Q: What does MACE-MPA-0 (machine-learned potential) give for Ba₂N₂Te (C2/m)?
A: The mean atomic volume is 29.4 Å³ per atom.

Task: estimate the r2SCAN result for MnBi₂O₆ (P3̄1m) (remark: not the ground state).
Answer: N(E) within ~0.4 eV of E_F 0.319 states/eV per atom, spin polarisation of the electronic states near the Fermi level -2.07 %, highest Γ-point phonon frequency of the simulation cell 488.4 cm⁻¹ and largest on-site spin moment 2.763 μB

Task: estimate the HSE06 result for VPd₂ (Cmcm) (on the lattice of VCu2).
Answer: calculated band gap 0.00 eV

Q: What does PBEsol give for CsKLi₂Te₂ (P4mm)?
A: The hole eff. mass (directional harmonic avg.) is 0.713 m0, the polycrystalline shear modulus in the Voigt-Reuss-Hill approximation is 9.47 GPa, the Young's modulus E in the Hill approximation is 23.94 GPa, the elastic stiffness c11 is 37.11 GPa and the elastic stiffness c12 is 7.63 GPa.

Q: What does DD-RSH-CAM give for rock-salt PbTe?
A: The calculated band gap is 1.04 eV.
In experiments on it, the band gap is 0.19 eV (rock salt, 4 K, earlier experiment).

Q: What does PBEsol give for Y3RhAl3Ge2 (P-62m)?
A: The formation energy per atom is -0.92 eV/atom.

Q: What does optB86b-vdW give for TiAgZnSn (P4mm)?
A: The mean atomic volume is 17.9 Å³ per atom.

Task: estimate the HSE06 result for SrZn₃Ag₂ (P6/mmm) (on the lattice of SrAu3Ag2).
Answer: calculated band gap 0.00 eV

Q: What does r2SCAN give for BaSnTe₂ (R3̄m)?
A: The mean atomic volume is 38.3 Å³ per atom.

Q: What does HSE06 give for Mg3Rh2PtIn3 (P-62m)?
A: The formation energy per atom is -0.59 eV/atom.

Task: estimate the PET-OMAD-S (machine-learned potential) result for NaLiBe₂Sb₂ (P3̄m1) (+1.2% uniaxial strain along [11-20]).
Answer: lowest Γ-point phonon frequency excluding acoustic modes (imaginary reported as negative) 51.58 cm⁻¹

Task: estimate the rVV10 result for InSbGeTe₄ (R3m) (-1% biaxial strain in the (0001) plane).
Answer: lowest Γ-point phonon frequency excluding acoustic modes (imaginary reported as negative) 20.11 cm⁻¹

Q: What does BEEF-vdW give for AgCaAsS₄ (I4̄)?
A: The electron band mass is 0.38 m0.

Q: What does HISS give for TiCuAl₂ (P4/mmm)?
A: The elastic stiffness c13 is 87.35 GPa, the elastic stiffness c33 is 195.0 GPa, the elastic stiffness c44 is 104.4 GPa, the VRH Poisson's ratio is 0.237, the polycrystalline longitudinal sound velocity is 7.011 km s⁻¹ and the transverse sound velocity v_t of the polycrystalline aggregate is 4.117 km s⁻¹.

Q: What does r2SCAN give for MnRu₂Sn (R3̄m)?
A: The N(E) within ~0.4 eV of E_F is 0.590 states/eV per atom, the highest Γ-point phonon frequency of the simulation cell is 229.8 cm⁻¹ and the largest on-site spin moment is 3.703 μB.
In experiments on MnRu2Sn (Fm-3m), the ordered moment is 3.4 μB (for Mn, 15 K, neutron powder diffraction).

Task: estimate the SevenNet-0 (machine-learned potential) result for HfMoGe (Pnma) (+1% biaxial strain in the (010) plane, other dimensions held).
Answer: lowest Γ-point phonon frequency excluding acoustic modes (imaginary reported as negative) 54.77 cm⁻¹

Q: What does PBEsol give for CoPd₃ (P4/mmm) (+2% biaxial strain in the (001) plane)?
A: The magnetic moment per atom is 0.75 μB per atom.
When unstrained CoPd3 (phase not stated) is measured, the saturation moment per atom is 0.85 μB (extrapolated to 0 K and infinite field, magnetic induction).

Q: What does DD-r2SCANH give for K₃F₂Br (Immm) (+3% uniaxial strain along [100])?
A: The calculated smallest direct gap is 8.428 eV.

Task: estimate the LDA result for CsK₂Na₂H₅ (C2/m).
Answer: formation energy per atom -0.13 eV/atom

Task: estimate the PET-MAD-S 1.6 (machine-learned potential) result for Al₃As₂Sb (Pmn2₁).
Answer: polycrystalline shear modulus in the Voigt-Reuss-Hill approximation 35.49 GPa, Young's modulus E in the Hill approximation 89.17 GPa, VRH Poisson's ratio 0.256, empirical-model Hv 5.359 GPa, polycrystalline longitudinal sound velocity 5.267 km s⁻¹ and transverse sound velocity v_t of the polycrystalline aggregate 3.015 km s⁻¹

Task: estimate the LDA result for HfPdCuSn₂ (I4̄m2).
Answer: mean atomic volume 18.4 Å³ per atom

Task: estimate the rVV10 result for GeCl₂ (Pnma) (remark: doubtful: it relaxed to a cell whose proportions differ from the given one's by over 8%).
Answer: formation energy per atom -0.89 eV/atom

Task: estimate the LDA result for CsClF (I4/mmm).
Answer: mean atomic volume 26.0 Å³ per atom

Task: estimate the LDA (VWN) result for BaSrIn₂O₆ (Fm3̄m) (remark: doubtful: it includes the strain energy of another functional's geometry).
Answer: ΔE_mix vs. Pm3̄m BaInO₃ and Pm3̄m SrInO₃ 3.063 meV per atom

Q: What does r2SCAN give for InSbO₃ (R3m) (at 1.5 GPa)?
A: The a-axis length is 5.941 Å, the cell parameter along the c axis is 7.603 Å, the density is 6.100 g/cm³, the mean nearest-neighbour distance is 2.014 Å, the shortest bond length from Sb to its first coordination sphere is 1.996 Å and the longest Sb–X distance (X = first-shell neighbor) is 1.996 Å.

Task: estimate the vdW-DF3-opt2 result for Y₂CuAgSn (Amm2) (at 6 GPa).
Answer: N(E) within ~0.2 eV of E_F 0.693 states/eV per atom

Task: estimate the MS2 result for Zr₂InAlC (P4/mmm).
Answer: N(E) within ~0.2 eV of E_F 0.630 states/eV per atom

Q: What does SevenNet-l3i5 (machine-learned potential) give for CdBe₃Se₃Te (R3m)?
A: The elastic stiffness c44 is 20.72 GPa, the VRH Poisson's ratio is 0.307, the polycrystalline longitudinal sound velocity is 4.323 km s⁻¹, the transverse sound velocity v_t of the polycrystalline aggregate is 2.282 km s⁻¹ and the Debye temperature from elastic constants is 271.2 K.

Task: estimate the rSCAN result for CrCo₂Al (Fm3̄m).
Answer: magnetic moment per atom 0.75 μB per atom
As measured, CrCo2Al (Fm-3m) has a saturation moment per atom of 0.388 μB (ground state).

Task: estimate the LDA result for CdMgTe2 (P4/mmm).
Answer: mean atomic volume 25.7 Å³ per atom

Q: What does LDA give for Tl₂AsPF₈ (C2)?
A: The electron band mass is 1.62 m0.

Q: What does TASK give for PtO₂F₂ (P1̄)?
A: The electron band mass is 2.44 m0.